DFT-r2SCAN run on Mg4AsBr3Cl2 (P-62m), magnesium-site copper (next to 2 As and 3 Br), 6.25% Cu substitution (remark: doubtful: the cell's symmetry or starting geometry may have kept it from a lower structure) finished: highest spin moment of any atom = 0.269 μB
DFT-PBEsol run on Ru2Rh3Co3 (P3m1), Zn substituting for Rh (site 1 of 3), 16.7% Zn finished: highest spin moment of any atom = 1.785 μB
DFT-PBEsol run on KGdO2 (R-3m), (11-20) surface, 5.2 Å film finished: highest spin moment of any atom = 6.764 μB
rSCAN run on zinc-blende CdTe (F-43m), neutral Cd-on-Te antisite, 32-atom cell finished: highest spin moment of any atom = 0.160 μB
PBE+U run on beta-manganese pyrovanadate (C2/m) finished: highest spin moment of any atom = 4.538 μB [experimental value: Mn2V2O7 (alpha, triclinic, P-1): ordered moment 5.19 μB (single crystal, for Mn, 4 K, single-crystal neutron diffraction refinement)]
PBEsol+U run on NiWO4 (nickel tungstate) (P2/c), (001)-oriented surface, film 4.9 angstroms in thickness (remark: not the ground state) finished: highest spin moment of any atom = 1.724 μB
DFT-PBEsol run on hexagonal barium iodide, iodine-site tellurium (11-fold site), 8.33% Te substitution (remark: doubtful) finished: highest spin moment of any atom = 0.588 μB
DFT-PBEsol run on A-gadolinium oxide(0001) surface, film 11.7 angstroms in thickness finished: highest spin moment of any atom = 6.777 μB
PBE+D3(BJ)+U run on ordered Mg0.75Zn0.25O (Pm-3m), neutral zinc-site vacancy, 32-atom supercell finished: highest spin moment of any atom = 0.149 μB
DFT-HSE06 run on CrGeTe2 (Pnnm) finished: highest spin moment of any atom = 3.957 μB
DFT-r2SCAN run on O3-type sodium chromium disulfide(11-20) surface, film 7.1 angstroms in thickness finished: highest spin moment of any atom = 2.842 μB
vdW-DF-cx run on BiRuAl2O6 (R3) finished: highest spin moment of any atom = 0.744 μB
DFT-PBEsol run on rutile vanadium dioxide(100) surface (P42/mnm), film 9.1 angstroms in thickness (remark: doubtful: differences from other cells or methods may come from unequal k-meshes, smearings or other settings) finished: highest spin moment of any atom = 1.036 μB
DFT-HSE06 run on Mg3NiO4 (Pm-3m) (remark: not the ground state; doubtful) finished: highest spin moment of any atom = 1.745 μB
rev-vdW-DF2 run on ordered CrCl1.5Br1.5 (R3), ultrathin sheet, 2L finished: highest spin moment of any atom = 2.877 μB
DFT (LDA) run on MnPtSe3S, ultrathin sheet finished: highest spin moment of any atom = 2.886 μB
DFT (LDA) run on Ni3Cl5Br (Cm) finished: highest spin moment of any atom = 1.353 μB
DFT (LDA) run on VCoCr2Cl12, ultrathin sheet finished: highest spin moment of any atom = 2.661 μB
DFT-r2SCAN run on Li4Co3OF8 (Cm) finished: highest spin moment of any atom = 2.618 μB
DFT-PBEsol run on Li2MnO2F (Cc) finished: highest spin moment of any atom = 3.151 μB
DFT-PBE run on Li2VAlO4 (Pmmn) finished: highest spin moment of any atom = 2.027 μB
DFT-HSE06 run on NbV2SnO8 (Immm) finished: highest spin moment of any atom = 1.497 μB
rev-vdW-DF2 run on FeNi2Br6 (C2/m), ultrathin sheet, 2L finished: highest spin moment of any atom = 3.493 μB
DFT-PBE run on double perovskite strontium nickel molybdate(100) surface (I4/m), film 11.1 angstroms in thickness (remark: not the ground state) finished: highest spin moment of any atom = 1.469 μB
DFT-PBEsol run on MoS2, Fe substituting for Mo in a sheet, 1 in 12 finished: highest spin moment of any atom = 1.136 μB
DFT-PBE run on spinel CdCr2S4 (Fd-3m) finished: highest spin moment of any atom = 2.923 μB [experimental value: ordered moment 3 μB (normal cubic spinel, single crystal, for Cr, 2 K, SQUID magnetometry)]
DFT-PBEsol run on MnS (R-3m) finished: highest spin moment of any atom = 4.043 μB [experimental value: MnS (α, Fm-3m): ordered moment 5 μB (for Mn, low temperature, neutron diffraction)]
DFT-r2SCAN run on ordered Zr0.25Ti0.75O2 (Cmmm), neutral titanium-site vacancy (site 2 of 2), 24-atom supercell (remark: doubtful) finished: highest spin moment of any atom = 1.151 μB
DFT-PBEsol run on Hf3VO8 (C222) finished: highest spin moment of any atom = 0.973 μB
DFT-HSE06 run on Na4MnNiCl8 (P2/m) finished: highest spin moment of any atom = 4.494 μB
DFT-PBEsol run on ordered InP0.4As0.6 (Cm), neutral indium-site vacancy (site 5 of 5), 30-atom supercell finished: highest spin moment of any atom = 0.121 μB
mBJ run on ZnO (Imm2), N substituting for O, under -4.5% of biaxial strain in the (110) plane, 25% N finished: highest spin moment of any atom = 0.492 μB